HSEsol predicts that FrK4Br5 [Immm] (+3.6% uniaxial strain along [010]) has a calculated direct gap Eg,dir of 5.125 eV.
B3LYP predicts that KRhTe2 [P-3m1] has a calculated direct gap Eg,dir of 2.051 eV.
HLE17 gives ZnHfN2 [P3m1] (at 20 GPa) a calculated direct gap Eg,dir of 3.383 eV.
HSE06 predicts that SnBi2Te4 [R-3m] has a calculated direct gap Eg,dir of 0.876 eV.
HISS predicts that boron nitride [F-43m] (+2.4% uniaxial strain along [001]) has a calculated direct gap Eg,dir of 11.46 eV, a strain energy of 8.341 meV atom⁻¹ and a uniaxial tensile stress (negative in compression) of 19.48 GPa. As measured, BN (hexagonal (layered), P63/mmc) has a smallest direct gap of 6.42 eV (film, 300 K, photocurrent excitation spectroscopy).
HSE06 gives Cs2Li4Br5Cl [I-42m] (at 1 GPa) a calculated direct gap Eg,dir of 6.013 eV.
LDA gives InS [Pnnm] (+0.5% biaxial strain in the (100) plane) a calculated direct gap Eg,dir of 1.541 eV. Experimentally, unstrained InS (orthorhombic, Pnnm) has a smallest direct gap of 2.58 eV (single crystal, 10 K, optical absorption).
HSE06 gives Al2S2Te [I41md] a calculated direct gap Eg,dir of 3.727 eV and a harmonic average of the effective mass of holes over crystal directions of 1.727 m0.